DFT results

Within r²SCAN, delta-niobium nitride is found to have an absolute Raman scattering efficiency of the strongest line of 0 ×10⁻⁹ per cm per sr and a Raman efficiency summed over all modes of 0 ×10⁻⁹ per cm per sr.
rock-salt LuBi (Fm-3m) was studied in r2SCAN+rVV10, where its absolute Raman scattering efficiency of the strongest line equals 0 ×10⁻⁹ per cm per sr and its Raman efficiency summed over all modes equals 0 ×10⁻⁹ per cm per sr.
Within r2SCAN+rVV10, Sr3SnN (Pm-3m) is found to have an absolute Raman scattering efficiency of the strongest line of 0 ×10⁻⁹ per cm per sr and a Raman efficiency summed over all modes of 0 ×10⁻⁹ per cm per sr.
Within r²SCAN, monteponite (cadmium oxide) is found to have an absolute Raman scattering efficiency of the strongest line of 0 ×10⁻⁹ per cm per sr and a Raman efficiency summed over all modes of 0 ×10⁻⁹ per cm per sr.
Within r²SCAN, L12 TiCo3 (Pm-3m) is found to have an absolute Raman scattering efficiency of the strongest line of 0 ×10⁻⁹ per cm per sr and a Raman efficiency summed over all modes of 0 ×10⁻⁹ per cm per sr.
B1 strontium oxide was studied in r²SCAN, where its absolute Raman scattering efficiency of the strongest line equals 0 ×10⁻⁹ per cm per sr, its Raman efficiency summed over all modes equals 0 ×10⁻⁹ per cm per sr and its mean ε$_∞$ equals 3.52. Experiment gives it an electronic permittivity of 3.5.
Within r²SCAN, Ce3AlC (Pm-3m) is found to have an absolute Raman scattering efficiency of the strongest line of 0 ×10⁻⁹ per cm per sr and a Raman efficiency summed over all modes of 0 ×10⁻⁹ per cm per sr.
B2 cobalt aluminide was studied in r²SCAN, where its absolute Raman scattering efficiency of the strongest line equals 0 ×10⁻⁹ per cm per sr and its Raman efficiency summed over all modes equals 0 ×10⁻⁹ per cm per sr.
Within r2SCAN+rVV10 and r2SCAN, CsCl-type barium selenide is found to have an absolute Raman scattering efficiency of the strongest line of 0 ×10⁻⁹ per cm per sr, a Raman efficiency summed over all modes of 0 ×10⁻⁹ per cm per sr and a mean ε$_∞$ of 6.16. Experiment gives BaSe (rock-salt, Fm-3m) an electronic permittivity of 4.9.
L12 FeNi3 (Pm-3m) was studied in r²SCAN, where its absolute Raman scattering efficiency of the strongest line equals 0 ×10⁻⁹ per cm per sr and its Raman efficiency summed over all modes equals 0 ×10⁻⁹ per cm per sr.
Within r²SCAN, L12 Cu$_3$Ag (Pm-3m, No. 221) is found to have an absolute Raman scattering efficiency of the strongest line of 0 ×10⁻⁹ per cm per sr and a Raman efficiency summed over all modes of 0 ×10⁻⁹ per cm per sr.
CuAu-I-type platinum manganese was studied in r²SCAN, where its absolute Raman scattering efficiency of the strongest line equals 0 ×10⁻⁹ per cm per sr and its Raman efficiency summed over all modes equals 0 ×10⁻⁹ per cm per sr.
NbO (niobium monoxide) (Pm-3m, No. 221) was studied in r²SCAN, where its absolute Raman scattering efficiency of the strongest line equals 0 ×10⁻⁹ per cm per sr and its Raman efficiency summed over all modes equals 0 ×10⁻⁹ per cm per sr.
B2 AuZn (Pm-3m, No. 221) was studied in r²SCAN, where its absolute Raman scattering efficiency of the strongest line equals 0 ×10⁻⁹ per cm per sr and its Raman efficiency summed over all modes equals 0 ×10⁻⁹ per cm per sr.
rock-salt ScSb (Fm-3m) was studied in r2SCAN+rVV10, where its absolute Raman scattering efficiency of the strongest line equals 0 ×10⁻⁹ per cm per sr and its Raman efficiency summed over all modes equals 0 ×10⁻⁹ per cm per sr.
Within r²SCAN, B2 ruthenium aluminide (Pm-3m, No. 221) is found to have an absolute Raman scattering efficiency of the strongest line of 0 ×10⁻⁹ per cm per sr and a Raman efficiency summed over all modes of 0 ×10⁻⁹ per cm per sr.